DFT results

compound	symmetry	system	functional	remark	result	observed
ordered MoS0.5Se1.5	Pmn21, orthorhombic	-	PET-OMAD-S+D3(BJ) (machine-learned potential)	-	formation energy -0.8 eV per atom	-
MnNi2Al	Fm-3m, cubic	(110) slab, 6.1 Å thick	LDA	-	magnetic moment 1.0 μB per atom	-
ordered Si0.25Ge0.75	P-4m2, tetragonal	-	GFN1-xTB (tight binding)	-	shear modulus (Hill average) 36.82 GPa; Young's modulus (Hill average) 94.54 GPa; energy of mixing from Ge and Si in the Fd-3m structure -35.36 meV/atom; Poisson's ratio (Hill average) 0.284; longitudinal speed of sound in a polycrystal 5.323 km/s; transverse speed of sound in a polycrystal 2.924 km/s	-
ordered W0.5Mo0.5O3	Pmn21, orthorhombic	-	rev-vdW-DF2	-	calculated band gap 1.2 eV	-
orthorhombic AgInS2	-	(010) slab, 8.2 Å thick	PBEsol	-	calculated band gap 1.2 eV	bulk AgInS2 (Pna21): band gap 1.98 eV (300 K, polarized electroreflectance)
3C-SiC	-	neutral C monovacancy, supercell of 54 atoms	LDA	-	mean outward shift of the defect site's first shell of neighbours 0.020 Å; largest shift of a host atom 0.020 Å	-
Mg3Ag5	C222	-	PET-OMAD-S (machine-learned potential)	-	elastic Debye temperature 249.7 K	-
Fe3Ni2	C2/m	(110) surface, 11.3 Å film	PBEsol	-	density of states within about 0.2 eV of the Fermi level 0.977 states/eV per atom; spin polarisation near the Fermi level -39.02 %; largest spin moment on one atom 2.735 μB	-
WMoS3Te	Pmn21	sheet, 1 layer	MACE-MPA-0+D3(BJ) (machine-learned potential)	-	formation energy -0.6 eV per atom	-
PtNiSi2	Pmn21, orthorhombic	(010) biaxial strain ε_∥ = -3.6%, ordered-cell indexing	AM05	-	density of states within about 0.4 eV of the Fermi level 0.289 states/eV per atom	-
TaZrCN	P4/mmm, tetragonal	substitutional Se on the N site, on 1 of 8 sublattice sites	MACE-MPA-0 (machine-learned potential)	-	substitution energy 4.0 eV	-
CuNi3Al4	Im-3m, cubic	-	PBEsol	-	density of states within about 0.4 eV of the Fermi level 0.336 states/eV per atom	-
ordered SnS0.5Se1.5	P2/m, monoclinic	substitutional Sb on the Sn site (site 3 of 4), x_Sb = 12.5%	r2SCAN+D3(BJ)	doubtful: the moment doesn't fit the electron count, so bands are partly filled on this k-mesh	calculated gap between filled and empty levels 0.000 eV	-
WMoS2Se2	Pm	-	r2SCAN+rVV10	doubtful: it includes the strain energy of another functional's geometry	formation energy -0.8 eV per atom	-
gamma-CsPbI3	-	-	PET-OMat-S (machine-learned potential)	-	volume 48 Å³ per atom	volume 44.51 Å³/atom (295 K, diffraction)
TiSn2SiO8	P3m1, trigonal	-	optB88-vdW	-	hole mass (harmonic mean over directions) 2.777 m_e	-
GaBAl2N4	Pm, monoclinic	-	PET-OMat-S (machine-learned potential)	doubtful: the cell and its end members may not have kept one structure	energy of mixing from GaAlN2 and BAlN2 in the Pmn21 structure 62.73 meV/atom	-
In3AsSb2	Cm, monoclinic	neutral Sb-on-As antisite, supercell of 30 atoms	PBE	-	mean outward shift of the defect site's first shell of neighbours 0.139 Å; largest shift of a host atom 0.146 Å	-
WC-type TaC	-	(11-20) slab, 10.6 Å thick	PBE	doubtful: it includes the strain energy of another functional's geometry	surface energy 2.6 J/m²	TaC (phase not stated): mean surface energy 1.29 J/m² (1373 K)
ordered Sc0.6Ga0.4N	C2/m, monoclinic	-	PBEsol	-	lowest optical phonon at the zone centre (negative if imaginary) 83.27 cm⁻¹; mean electronic relative permittivity 9.865; long-wavelength refractive index (mean over directions) 3.141	-
ordered Ge0.75Si0.25O2	P2, monoclinic	substitutional Bi on the Ge site (site 1 of 3), on 1 of 6 sublattice sites	PBEsol	doubtful	net spin moment of the cell 0.254 μB; largest spin moment on one atom 0.059 μB	-
B4SbP3	P-43m, cubic	-	PET-OMAD-S+D3(BJ) (machine-learned potential)	-	volume 13 Å³ per atom	-
WSSe	-	substitutional Cr on the W site in a sheet, x_Cr = 25%	PBE	doubtful	calculated widest gap near the Fermi level 1.251 eV; calculated gap between filled and empty levels 1.251 eV	-
Ti3AlN4	P-43m, cubic	neutral Al monovacancy, 32-atom cell, μ_i = μ_i(pure element)	r2SCAN	-	formation energy 2.0 eV	-
Cd2Zn2Se3Te	Pmm2	Sb substituting for Se (site 2 of 2), 1 in 12	r2SCAN	doubtful: it includes the strain energy of another functional's geometry	substitution energy 2.5 eV	-
TaNbAsP	Cm, monoclinic	-	PBEsol	-	calculated band gap 0.0 eV	-
NbSi2C3	P3m1, trigonal	neutral interstitial Nb, 24-atom cell, μ_i = μ_i(pure element)	revPBE	doubtful: it includes the strain energy of another functional's geometry	formation energy 5.1 eV	-
In4GaAlAs6	P1	neutral In vacancy (site 2 of 4), 36-atom cell, from the pure elements	PET-OMat-S (machine-learned potential)	-	formation energy 3.0 eV	-
Pd	-	(001) thin film, around 14 angstroms thick, outermost palladium swapped out for rhodium	PBE	-	mean distance to the nearest neighbour 2.731 Å; height between the outermost atoms 11.60 Å; distance from a replaced site to the nearest atom of the rest of the film 2.689 Å	-
Co	Fd-3m	-	PBEsol	-	lattice constant a 6.404 Å	-
RuPdZnPb	P4mm	(110) surface, 6.8 Å film	r2SCAN+SOC	-	density of states within about 0.2 eV of the Fermi level 0.648 states/eV per atom	-
Na8HfO6	R-3	-	PBE	doubtful	hole mass (harmonic mean over directions) 6.639 m_e	-